Simulation summary

Crystal & Space group & System & Theory & Result & experiment \\
\hline
monoclinic ZrO₂ & No. 14 & - & HSE06 hybrid DFT & theoretical smallest valence-to-conduction band gap at the same k-point 5.265 eV & smallest direct gap 5.3 eV (monoclinic, electron energy loss spectroscopy) \\
Au₆PdMg & No. 139 & -1.6% biaxial strain in the (001) plane & BLYP & N(E) within ~0.2 eV of EF 0.284 states/eV per atom & - \\